LDA gives neutral Sb_i in K2Sb2HfS6 [P-3] (33-atom cell, from the pure elements) (remark: doubtful: it includes the strain energy of another functional's geometry) a ΔEf of 1.86 eV. PBE+D3 predicts that neutral v_Li in LiHg3 [P63/mmc] (under +1.2% of biaxial strain in the (0001) plane, 24-atom cell) has a density of states within about 0.4 eV of the Fermi energy of 0.293 states/eV per atom. PBEsol gives HfZrGe2O8 [I-4] a me* of 0.85 m₀. r²SCAN predicts that WMoTe4 [P21/m] has a density of states within about 0.4 eV of the Fermi energy of 0.289 states/eV per atom. r²SCAN predicts that the (101) facet of argutite (GeO2) (4.8 Å film) has an average nearest-neighbour interatomic distance of 1.733 Å, a film thickness measured between the outermost atomic centers of 4.125 Å and a min. internuclear distance of 1.729 Å. PBE0 predicts that the (11-20) facet of rhombohedral LaAlO3 [R-3c] (5.4 Å film) has a computed band gap of 5.88 eV. Experimentally, bulk LaAlO3 (R-3c) has a band gap of 5.6 eV (single crystal, optical measurement). PBEsol predicts that neutral v_Ti (14-fold site) in ZrTi3Si8 [C222] (36-atom cell, from the pure elements) has a ΔEf of 4.26 eV. r²SCAN predicts that neutral v_Al (next to 6 Al and 6 Nb) in NbWAlC [P-6m2] (32-atom cell, from the pure elements) (remark: doubtful) has a ΔEf of 3.06 eV. revPBE predicts that the (100) facet of PtNiSi2 [Pmn21] (3.5 Å film) has a density of states within about 0.2 eV of the Fermi energy of 0.723 states/eV per atom. GFN1-xTB (tight binding) predicts that Al_Si in Ge3Si [R3m] (1 in 7) has a computed occupied-unoccupied gap of 0.000 eV. AM05 predicts that NiAs-type MgTe [P63/mmc] has a volume per atom of 26.4 A^3/atom. Experimentally, MgTe (P63mc) has a volume of 32.42 Å³/atom (diffraction). PBE predicts that Sb_Si in Mg2SnSiO6 [R3] (1 in 4) has a computed largest Eg near the Fermi energy of 2.359 eV and a computed occupied-unoccupied gap of 0.000 eV. PET-OMat-S (machine-learned potential) predicts that Al3In [I4/mmm] has an E_form of 0.14 eV per atom. PBE0 gives Ba_Na (14-fold site) in NaLiC2 [C2] (1 in 6) a computed largest Eg near the Fermi energy of 3.807 eV, a computed occupied-unoccupied gap of 0.633 eV, a total magnetization of the cell of 0.999 Bohr magnetons and a max. atomic spin moment ms of 0.145 Bohr magnetons. PBE predicts that the (100) facet of In3P2Sb [I-4m2] (4.3 Å film) has an electron affinity of 3.70 eV. r²SCAN gives neutral v_Ti (site 2 of 7) in HfTi7Si8 [Pm] (32-atom cell) a density of states within about 0.4 eV of the Fermi energy of 0.429 states/eV per atom. PBEsol predicts that Se_I (4-fold site) in CsI3 [Pnma] (1 in 24) has an a of 10.64 Å, a lattice parameter b of 6.818 Å, a c of 10.25 Å, a mean dopant–neighbour distance over the 2 closest atoms of 2.758 Å and a ΔV/V (per-atom volumes) of -0.025 %. PBEsol gives Co_Cu in B2 PdCu [Pm-3m] (1 in 16) a density of states within about 0.4 eV of the Fermi energy of 0.737 states/eV per atom, an electron spin polarization in an energy window around EF of -22.60 %, a total magnetization of the cell of 3.683 Bohr magnetons and a max. atomic spin moment ms of 2.268 Bohr magnetons. LDA gives Bi_Mg (next to 4 S) in Cd2Mg2S3Se [Pmm2] (12.5% Bi) an a of 4.174 Å, a lattice parameter b of 4.137 Å, a c of 11.29 Å, a mean dopant–neighbour distance over the 4 closest atoms of 2.736 Å and a ΔV/V (per-atom volumes) of 2.515 %. PET-OMAD-S (machine-learned potential) gives W2Ti2C3Si [P-3m1] a C44 of 184.2 GPa and a Hill-averaged Poisson ratio of 0.264. PBEsol gives KLuF4 [R-3m] an a of 3.865 Å and a c of 20.69 Å. PBEsol predicts that the (110) facet of RuIr [P4/mmm] (7.7 Å film) (remark: doubtful: it includes the strain energy of another functional's geometry) has an E_surf of 3.59 J m⁻². SevenNet-l3i5 (machine-learned potential) predicts that As_Se in antifluorite Li2Se (1 in 16) has a substitution energy E_sub of 2.20 eV. HSE06 gives the (110) facet of B3 AlAs (12.2 Å film) a computed band gap of 1.72 eV. Experiment gives bulk AlAs (F-43m) a band gap of 2.16 eV (approximate).